Computed values

TlCu2Se2S (space group Cmc21, no. 36) was studied in r2SCAN, where its bulk modulus equals 65 GPa.
Within r2SCAN+U, Cu5O2(AsO4)2 (space group P-1, no. 2) is found to have a bulk modulus of 68 GPa.
Fe4Zn5 (space group I4/mmm, no. 139) was studied in r2SCAN, where its bulk modulus equals 126 GPa.
Within r2SCAN, BaAgSeF (space group P4/nmm, no. 129) is found to have a bulk modulus of 53 GPa.
neodymium carbodiimide (space group C2/m, no. 12) was studied in r2SCAN, where its bulk modulus equals 99 GPa.
BaPdS2 (space group Cmcm, no. 63) was studied in r2SCAN, where its bulk modulus equals 45 GPa.
Mn3Ga4 (space group C2/m, no. 12) was studied in r2SCAN, where its bulk modulus equals 78 GPa.
C4N4Te (space group P212121, no. 19) was studied in r2SCAN+rVV10, where its bulk modulus equals 13 GPa.
YScSi2O7 (space group P2/c, no. 13) was studied in r2SCAN, where its bulk modulus equals 161 GPa.
Within r2SCAN+U, AgCuFeO4 (space group C2/m, no. 12) is found to have a bulk modulus of 114 GPa.
Within r2SCAN+rVV10, Cs3OBr (space group P63/mmc, no. 194) is found to have a bulk modulus of 15 GPa.
Within r2SCAN, Ti2MoAu (space group Fm-3m, no. 225) is found to have a bulk modulus of 180 GPa.
Ho2CTe (space group R-3m) was studied in r2SCAN+rVV10, where its bulk modulus equals 98 GPa.
Experiment gives BPO4 (I-4) a bulk modulus of 56 GPa (powder, high-pressure X-ray diffraction). berlinite-type boron phosphate was studied in r2SCAN+rVV10, where its bulk modulus equals 101 GPa.
Within r2SCAN+rVV10, ScInTe3 (space group Cmc21, no. 36) is found to have a bulk modulus of 27 GPa.
Within r2SCAN, Zr3AlO (space group Cmcm, no. 63) is found to have a bulk modulus of 146 GPa.
Within r2SCAN+rVV10, Tl2BaTe2 (space group R-3m, no. 166) is found to have a bulk modulus of 25 GPa.
Hf6RuGa2 (space group P-62m, no. 189) was studied in r2SCAN, where its bulk modulus equals 128 GPa.
Within r2SCAN+rVV10, CdS2O3·2H2O (space group P21/c, no. 14) is found to have a bulk modulus of 34 GPa.
LaVGe3 (space group P63/mmc) was studied in PBEsol, where its bulk modulus equals 109 GPa.
Within r2SCAN+rVV10, NaPrTe2 (space group R-3m, no. 166) is found to have a bulk modulus of 32 GPa.
CuZnTe2 (space group I-42d, no. 122) was studied in r2SCAN+rVV10, where its bulk modulus equals 58 GPa.
Within r2SCAN, Li2BaTe2 (space group I4/mmm, no. 139) is found to have a bulk modulus of 31 GPa.
Within r2SCAN, Li2PtH6 (space group Fm-3m) is found to have a bulk modulus of 33 GPa.